First-principles data

Formula	Space group	Functional	Remark	Log moment slope with log volume	Hydrostatic bulk modulus [GPa]	experiment
GdMoC₂	#62	r2SCAN	-	0.03	197	-
La₄In₃	#148	r2SCAN	-	6.23	41.9	-
CuTaVS₄	#74	r2SCAN	-	0.75	97.9	-
YNi4Cd	F-43m	r2SCAN	-	4.69	143	-
MnCo2	Cmcm	r2SCAN	-	0.46	173	-
Fe₂CuZn	#35	r2SCAN	-	0.50	148	-
Sr₂MnPt₄Si₃	#115	r2SCAN	-	0.43	121	-
ZrV₆Sn₄	#166	r2SCAN	-	6.95	115	-
Sc12Ni6Zn	Im-3	r2SCAN	-	0.09	78.5	-
Zr₃MoCo₈	#160	r2SCAN	-	1.75	170	-
LaYGaSn	#38	r2SCAN	-	-0.35	63.8	-
Y₃Se	#166	r2SCAN+rVV10	-	0.07	53.9	-
Hf2CoRh	P4/mmm	r2SCAN	-	1.12	169	-
ScV₂O₄	#141	r2SCAN+U	-	0.24	185	-
Sc₆MnAs₂	#189	r2SCAN	-	0.99	73.9	-
Rh₄PdPt₂	#166	r2SCAN	-	20.2	242	-
Ti₃V₂Mn₃	#71	r2SCAN	-	6.13	104	-
HfTaFe₂	#123	r2SCAN	-	2.11	183	-
PrCr₂B₆	#71	r2SCAN	4f moments left out	4.70	198	-
Sc₆Bi₂As	#189	r2SCAN	-	1.42	77.2	-
NbV₂O₇	#205	r2SCAN+U	-	0.55	87.1	-
Sr3Co2O7	I4/mmm	r2SCAN+U	-	0.27	131	-
Sr₂TiRuO₆	#123	r2SCAN	-	0.26	191	-
MnPtZnGa	I-4m2	r2SCAN	-	0.52	143	-
V₂MoNi	#123	r2SCAN	-	2.88	207	-
NiRhPt₆	#123	r2SCAN	-	1.86	254	-
TbScSb	P4/nmm	r2SCAN+rVV10	4f moments left out	2.14	76.5	-
ScGa	Cmmm	r2SCAN	-	0.56	83.7	-
HfBe	#63	r2SCAN	-	-6.86	120	-
Ti3Co2Zn	P4/mmm	r2SCAN	-	1.47	145	-
A15 V₃Si	-	r2SCAN	-	-0.72	205	bulk modulus 176 GPa (300 K)
CoSc₂IrO₈	#65	r2SCAN+U	-	0.55	174	-